{"compound": "MgIn2Po4", "space_group": "I-42m", "method": "r2SCAN+rVV10", "5s-projected electron count per In site in the occupied bands": 1.2, "occupied In 5s band centre relative to the VBM [eV]": -5.40, "5p-projected electron count per In site in the occupied bands": 1.7, "occupied In 5p band centre relative to the VBM [eV]": -3.81, "6p-projected electron count per Po site in the occupied bands": 4.5, "occupied Po 6p band centre relative to the VBM [eV]": -2.02}
{"compound": "orthorhombic NbPt5Al4", "space_group": "Pmmm", "method": "DFT (r2SCAN)", "real part of the dielectric function at 633 nm": -9.5, "optical dielectric constant (imaginary part, 633 nm)": 13}
{"compound": "monoclinic Rb2EuGaSi4O12", "space_group": "C2/c", "observed": "volume 15.45 Å³/atom (293 K, diffraction)", "method": "DFT (r2SCAN)", "V/N [Å^3/atom]": 15.5}
{"compound": "monoclinic C11H12F2O4", "space_group": "C2", "method": "r2SCAN+rVV10", "shortest H–O bond length [angstrom]": 0.98, "shortest C–H bond length [angstrom]": 1.08, "shortest C–F bond length [angstrom]": 1.35, "shortest C–C bond length [angstrom]": 1.38, "shortest C–O bond length [angstrom]": 1.41}
{"compound": "La2Ir2Cu", "space_group": "Immm", "method": "DFT (r2SCAN)", "formation energy from the elements [eV/atom]": -0.62}
{"compound": "Ce2AcCuN4", "space_group": "Cmcm", "method": "DFT (r2SCAN)", "electron m* (∥ a) [mₑ]": 6.4, "electron effective mass along [010] [mₑ]": 12, "electron m* (∥ c) [mₑ]": 14}
{"compound": "hexagonal Cr3AlC2", "space_group": "P6_3/mmc", "method": "DFT (r2SCAN)", "D_calc [g/cm3]": 5.26}
{"compound": "hexagonal ZrOsP", "space_group": "P-62m", "observed": "band gap 0 eV (a metal, no gap)", "method": "DFT (r2SCAN)", "calculated fundamental gap including spin–orbit effects [eV]": 0.00}
{"compound": "tetragonal CaZnBi2", "space_group": "P4/nmm", "method": "r2SCAN+rVV10", "calculated fundamental gap including spin–orbit effects [eV]": 0.00}
{"compound": "Ba2Mn2O5", "space_group": "Pbam", "method": "r2SCAN+U", "total magnetic moment per atom [μB/atom]": 0.00}
{"compound": "rhombohedral Hf2AuZn16", "space_group": "R3m", "method": "DFT (r2SCAN)", "5d-projected electron count per Hf site in the occupied bands": 3.9, "Hf 5d-band center vs. EF (occupied states) [eV]": -2.17, "5d-projected electron count per Au site in the occupied bands": 9.7, "Au 5d-band center vs. EF (occupied states) [eV]": -5.33, "3d-projected electron count per Zn site in the occupied bands": 10, "Zn 3d-band center vs. EF (occupied states) [eV]": -8.00}
{"compound": "orthorhombic Ba3Ag3In2", "space_group": "Cmcm", "method": "DFT (r2SCAN)", "V/N [Å^3/atom]": 32.1}
{"compound": "Ba2LaNbO6", "space_group": "R-3", "method": "DFT (r2SCAN)", "energy separation ΔE to the next valence band [eV]": 0.02}
{"compound": "K3UBr6", "space_group": "P21/c", "method": "r2SCAN+U", "hull distance [meV/atom]": 21, "D_calc [g/cm3]": 3.69}
{"compound": "monoclinic Ca2PtSn", "space_group": "P2_1/m", "method": "DFT (r2SCAN)", "ρλ along the worst axis [×10⁻¹⁶ Ω m²]": 158}
{"compound": "monoclinic Ca2Pd3Ga2", "space_group": "C2/m", "method": "DFT (r2SCAN)", "stiffness coefficient c44 [GPa]": 43.7, "stiffness coefficient c55 [GPa]": 22.0, "stiffness coefficient c66 [GPa]": 31.4, "stiffness coefficient c15 [GPa]": -0.3, "stiffness coefficient c25 [GPa]": 1.0, "stiffness coefficient c35 [GPa]": 10.5}
{"compound": "tetragonal CuInGeSe4", "space_group": "I-4", "method": "r2SCAN+rVV10", "ratio of bulk to shear moduli (K/G)": 1.98, "longitudinal sound velocity [km s⁻¹]": 3.55, "speed of sound (transverse waves) [km s⁻¹]": 1.95, "average speed of sound [km s⁻¹]": 2.17, "characteristic Debye temperature Θ [K]": 221, "minimum lattice thermal conductivity [W/(m K)]": 0.48}
{"compound": "monoclinic MnCu6Zn", "space_group": "C2/m", "method": "DFT (r2SCAN)", "ρλ along the worst axis [×10⁻¹⁶ Ω m²]": 19.3}
{"compound": "C31H41ClCuN5O", "space_group": "P1", "method": "r2SCAN+rVV10", "hull distance [meV/atom]": 144, "cohesion energy [eV/atom]": 4.70, "D_calc [g/cm3]": 1.40}
{"compound": "hexagonal Sc6Sn2Sb", "space_group": "P-62m", "method": "DFT (r2SCAN)", "Curie transition temperature [K]": 474, "magnetic transition temperature (MFA) [K]": 742, "Curie–Weiss temperature [K]": 727, "magnon bandwidth [meV]": 790}
{"compound": "AgFeF4", "space_group": "Cmcm", "method": "r2SCAN+U", "stiffness coefficient c44 [GPa]": 7.3, "stiffness coefficient c55 [GPa]": 20.0, "stiffness coefficient c66 [GPa]": 18.4}
{"compound": "tetragonal HfTiIn2", "space_group": "P4/mmm", "method": "DFT (r2SCAN)", "stiffness coefficient c11 [GPa]": 184, "stiffness coefficient c12 [GPa]": 44.1, "stiffness coefficient c13 [GPa]": 71.4, "stiffness coefficient c33 [GPa]": 146, "stiffness coefficient c44 [GPa]": 80.4, "stiffness coefficient c66 [GPa]": 37.6}
{"compound": "orthorhombic PdIr2S4", "space_group": "Pnma", "method": "DFT (r2SCAN)", "V/N [Å^3/atom]": 17.3}
{"compound": "tetragonal YPt3Sb", "space_group": "I4mm", "method": "DFT (r2SCAN)", "total DOS at the Fermi energy calculated with SOC [per eV per atom]": 0.39}
{"compound": "cubic LiCr5Te8", "space_group": "F-43m", "method": "r2SCAN+rVV10", "Bader volume averaged over Li sites [Å³]": 3.8, "Bader volume averaged over Cr sites [Å³]": 13.3, "Bader volume averaged over Te sites [Å³]": 37.3}
{"compound": "orthorhombic Ca2Au3Ge", "space_group": "Pmm2", "method": "DFT (r2SCAN)", "Drude plasma energy ħΩ_p [eV]": 4.94, "√⟨v_F²⟩ [×10⁵ m/s]": 7.85, "λ × ρ0 [×10⁻¹⁶ Ω m²]": 16.6, "ħω_p,min [eV]": 4.61, "plasma frequency along the direction where it is highest [eV]": 5.49, "ρ × λ (best axis) [×10⁻¹⁶ Ω m²]": 14.3}
{"compound": "hexagonal Sc10Sb3As3", "space_group": "P-62m", "method": "DFT (r2SCAN)", "total magnetic moment per atom [μB/atom]": 0.16}
{"compound": "cubic Hf3Au2Al", "space_group": "Fd-3m", "method": "DFT (r2SCAN)", "Al quadrupolar coupling constant CQ (absolute value) [MHz]": 1.43, "highest ν_NQR(Al) [MHz]": 0.429}
{"compound": "triclinic SeAtCl", "space_group": "P1", "method": "r2SCAN+rVV10", "formation energy from the elements [eV/atom]": -0.18}
{"compound": "orthorhombic La3Ir2Pd2Ge4", "space_group": "Immm", "method": "DFT (r2SCAN)", "formation energy from the elements [eV/atom]": -0.98}
{"compound": "LaScGa", "space_group": "P4/nmm", "method": "DFT (r2SCAN)", "5d-projected electron count per La site in the occupied bands": 2.1, "La 5d-band center vs. EF (occupied states) [eV]": -1.34, "4f-projected electron count per La site in the occupied bands": 0.1, "La 4f-band center vs. EF (occupied states) [eV]": -0.95, "3d-projected electron count per Sc site in the occupied bands": 1.7, "Sc 3d-band center vs. EF (occupied states) [eV]": -1.25}
{"compound": "Ag2GeTe3", "space_group": "Imm2", "method": "r2SCAN+rVV10", "total DOS at the Fermi energy calculated with SOC [per eV per atom]": 0.16}